formula; space group; system; lab value; functional; remark; result
Ru-Ir compound Ru3Ir; Imm2, #44; (100) face, film thickness 4.1 Å; -; r²SCAN; -; "⟨d_NN⟩ 2.466 angstrom; slab thickness between the outermost nuclei 2.546 angstrom; minimum interatomic distance 2.426 angstrom"
La-Ni-Cu compound LaNi3Cu2; P6/mmm, #191; -; -; HSE06; -; density of states within about 0.4 eV of the Fermi energy 0.347 states/eV per atom
Mn-Co-Ga compound MnCo4Ga3; R-3m, #166; -; -; PBEsol+DMFT; -; "largest lasting magnetic moment of any d shell in the paramagnetic regime 3.341 μB; highest instantaneous on-site magnetic moment of the d electrons 3.540 μB"
YCu4P2 (yttrium copper phosphide); P42/mnm, #136; (001) face, film thickness 7.5 Å; -; r2SCAN+SOC; -; density of states within about 0.2 eV of the Fermi energy 0.272 states/eV per atom
AlGa3Sn4Te4 (aluminum gallium tin telluride); Pm, #6; -; -; LDA; -; calculated band gap E_g 0.0 eV
Ti-Fe-Rh compound Ti4FeRh; P4/mmm, #123; -; -; GGA-PBEsol; -; mean atomic volume 14 Å^3/atom
Zr-Cu-Bi compound Zr6CuBi2; P31m, #157; -; -; HSE12; -; density of states within about 0.4 eV of the Fermi energy 0.524 states/eV per atom
HfZrSe2Te2; P-3m1, #164; neutral Vac(Zr), 48-atom supercell; -; rVV10; doubtful: the cell, or its vacuum, may be too small for this result; density of states within about 0.4 eV of the Fermi energy 0.267 states/eV per atom
Ti-Mo-Co compound Ti6MoCo5; Cmmm, #65; -; -; EAM (force field); -; bulk modulus B 128 GPa
VMo2TaS8 (vanadium molybdenum tantalum sulfide); P-6m2, #187; neutral Ta(Mo), 36-atom supercell; -; rVV10; -; "density of states within about 0.4 eV of the Fermi energy 0.392 states/eV per atom; near-E_F spin polarization -12.92 %; M_tot per cell 2.681 μB; largest local spin magnetic moment μ_spin 0.822 μB"
Ge8SnSe7; P1, #1; near pair; -; r2SCAN+rVV10; -; E_int of the pair (< 0 for attraction) -0.482 eV
Cd4ZnS5 (cadmium zinc sulfide); I-4, #82; -; -; PET-OMat-S (machine-learned potential); -; "G_H 20.46 GPa; polycrystalline Young's modulus (Hill) 54.69 GPa; c11 77.86 GPa; c12 41.71 GPa; c13 47.78 GPa; c33 72.12 GPa"
Ba-Pd-Cu compound Ba3Pd2Cu2; C2/m, #12; (010) face, film thickness 10.9 Å; -; vdW-DF2; -; density of states within about 0.2 eV of the Fermi energy 0.541 states/eV per atom
YPt2Cu; P4/mmm; neutral Cu-on-Y antisite, 32-atom cell, from the pure elements; -; PET-MAD-S 1.6 (machine-learned potential); -; E_form 3.0 eV
Hf5Nb3CN7; Pm; neutral Nb vacancy (site 2 of 3), 32-atom cell, from the pure elements; -; PET-MAD-S 1.6 (machine-learned potential); -; E_form 1.9 eV
Y2SSeH2; P-3m1; (11-20) surface, 3.8 Å film; -; r²SCAN; -; E_surf 0.8 J m⁻²
Rb; -; film, in (001) orientation,, thickness ≈ 11 Å, In substituted for the outermost Rb; -; HSE06; doubtful: this k-mesh is coarse for a metal; WF 2.1 eV
Na2Li2RuO4; C2/m; -; -; GGA-PBEsol; "not the ground state; doubtful"; calculated largest spacing between adjacent energy levels near the Fermi level 0.717 eV
Cu2InGaS4 (copper indium gallium sulfide); I-42m, #121; -; -; PET-OMat-S (machine-learned potential); -; "c44 41.29 GPa; VRH Poisson's ratio 0.314"
orthorhombic LaGaO3; -; C(O) (site 1 of 2), 1-in-24 replacement; -; MGGAC; -; "M_tot per cell 2.01 μB; largest local spin magnetic moment μ_spin 0.796 μB"
ZrPdGe (zirconium palladium germanide); Pnma, #62; Sn(Ge), 1-in-8 replacement; -; r²SCAN; -; "unit-cell edge length a 6.752 angstrom; b-axis length 3.994 angstrom; c 7.773 angstrom; average of the 9 shortest interatomic distances from the doping site 2.808 angstrom; volumetric strain based on volume per atom 1.965 %"
Ba2CaRuFe2O9; P-3m1; -; -; SevenNet-0 (machine-learned potential); -; mean atomic volume 13 Å^3/atom
beta′-Mg9Si5; -; Pb(Mg) (4-fold site), 1-in-18 replacement; -; r2SCAN+rVV10; -; density of states within about 0.4 eV of the Fermi energy 0.143 states/eV per atom
In3N2P; R3, #146; neutral N(P) (site 2 of 2), pure-element reservoirs, 24-atom supercell; -; PET-MAD-S 1.6 (machine-learned potential); -; E_form 0.0 eV
Ti3W5O16 (titanium tungsten oxide); P1, #1; -; -; SevenNet-0 (machine-learned potential); doubtful: it relaxed to a cell whose proportions differ from the given one's by over 8%; Debye temperature from elastic constants 365.0 K
HfPdGe; P31m; Ga substituting for Ge (next to 6 Hf and 3 Pd), 1 in 9; -; WC; -; density of states within about 0.4 eV of the Fermi energy 0.460 states/eV per atom
Ba-Au compound Ba3Au; R-3m, #166; (11-20) face, film thickness 11.5 Å; -; HSE06; -; WF 2.4 eV
Hf2O; Pnnm; -; -; GGA-PBEsol; -; density of states within about 0.2 eV of the Fermi energy 0.313 states/eV per atom
NbS (niobium sulfide); P3m1, #156; Bi(Nb), 1-in-18 replacement; -; PET-OMAD-S (machine-learned potential); -; substitutional energy 4.1 eV
Sc-Ti-Co-Au compound ScTi3Co16Au4; P-43m, #215; -; -; SevenNet-0 (machine-learned potential); -; formation enthalpy -0.1 eV per atom
Ga6AlInAs6Sb2; Pm, #6; -; -; GAM; -; mean atomic volume 27 Å^3/atom
SnSe (tin selenide); I4/m, #87; (100) face, film thickness 11.4 Å; SnSe (orthorhombic (GeS-type, Pnma)): electron affinity 4.03 eV ((100) face, photoemission plus optical absorption); HSE06; -; electron affinity χ 3.6 eV